Formula  Symmetry  Case  experiment  Method  Remark  Result
tin ditelluride  -  two-dimensional structure  -  PBE+D3  doubtful  density of states within about 0.2 eV of the Fermi energy 0.458 states/eV per atom
Hf2SnSiO8  I-4m2  -  -  PBE  -  theoretical band gap 3.36 eV
orthorhombic HfTiTa₂N₄  Pmm2, orthorhombic  (1,1) superlattice  -  r²SCAN  -  theoretical band gap 0.00 eV
PtClBr  -  sheet  -  PBE+D3(BJ)  -  lattice constant a 3.786 Å; mean nearest-neighbour distance 2.559 Å; vertical distance between the top and bottom atoms 2.726 Å
monoclinic ScAlIn₂N₄  P2/m, monoclinic  (1,1) superlattice  -  PBE  -  shear modulus (VRH average) 106.2 GPa; Young's modulus (Voigt–Reuss–Hill average) 267.8 GPa; hole conductivity effective mass (directional harmonic mean) 0.465 m_e
gallium selenide  -  two-dimensional structure, two monolayers in the same orientation, selenium above gallium  -  rev-vdW-DF2  -  valence band maximum below the vacuum level 5.67 eV
monoclinic HfZrTaNbS₈  Pm, monoclinic  (2,2) superlattice  -  LDA  doubtful: it includes the strain energy of another functional's geometry  formation enthalpy -1.60 eV per atom
hexagonal sodium bismuthide  P6₃/mmc, hexagonal  -  formation enthalpy -180 kJ/mol (powder, experimental enthalpy quoted from thermochemical tables)  r2SCAN+D3(BJ)  doubtful: it includes the strain energy of another functional's geometry  formation enthalpy -0.52 eV per atom